DFT results

Q: What does r²SCAN+rVV10 give for chalcopyrite MgGeSb2(103)?
A: The surface energy is 0.7 J/m².

Q: What does PBEsol give for Na6O(SO4)2 [#225]?
A: The formation energy is -1.8 eV per atom.

Task: estimate the r²SCAN+rVV10, against HSE06's band edges result for sodium incorporated on the magnesium sublattice in Cs4Mg3Cd3Te8 [#23].
Answer: defect's donor level, below the conduction-band bottom 2.21 eV, defect's acceptor level, above the valence-band top 0.71 eV and defect's deepest level, from the nearer band edge 0.71 eV

Task: estimate the r2SCAN result for PbZn16Hf15O48 [#146].
Answer: formation energy -2.8 eV per atom

Q: What does r2SCAN give for Mn2Co5Ir9 [#187]?
A: The density is 16.77 g/cm³, the energy above competing phases is 100 meV/atom, the cohesive energy is 5.92 eV/atom and the states at Fermi level is 0.76 per eV per atom.

Q: What does r2SCAN give for Li2Cu2SiTe3Se [Pnma]?
A: The volume is 24 Å³ per atom.

Task: estimate the r2SCAN result for interstitial helium in Zr3Nb2Ge3 [#193].
Answer: binding energy of one added He atom -2.12 eV, volume that one added He atom takes up 4.5 Å³ and change of the cell's net moment with one He atom added 0.00 μB

Task: estimate the r2SCAN result for Fe7Ni8Si8 [#216].
Answer: formation energy -0.1 eV per atom

Q: What does r2SCAN give for YbOs2P2 [P21/m]?
A: The volume is 18 Å³ per atom.

Q: What does r2SCAN give for Ti3Cu2C2(0001) [#166] (slab: large)?
A: The adsorption energy of H by r2SCAN is -0.28 eV, the adsorption energy of Cl by r2SCAN is -1.92 eV and the adsorption energy of H less that of Cl by r2SCAN is 1.64 eV.

Task: estimate the r²SCANh result for Ca2Al2Ge2Te [#156].
Answer: calculated band gap 0.5 eV

Task: estimate the r2SCAN result for Sr4NiPd3B4N4 [#111].
Answer: bulk modulus 111 GPa

Task: estimate the HSE06 result for NaBaHfSbO6 [#131].
Answer: static dielectric constant 38

Q: What does r2SCAN give for InReN2 [#74]?
A: The density is 7.04 g/cm³, the energy above competing phases is 225 meV/atom, the cohesive energy is 4.69 eV/atom and the states at Fermi level is 0.35 per eV per atom.

Q: What does r2SCAN give for Hf3NbSi6As2 [#12]?
A: The density is 7.91 g/cm³, the cohesive energy is 5.57 eV/atom and the states at Fermi level is 0.179 per eV per atom.

Q: What does r²SCAN+rVV10 give for LaNi3 [R-3m]?
A: The volume is 15 Å³ per atom.
Experiment gives it a volume of 15.56 Å³/atom (diffraction).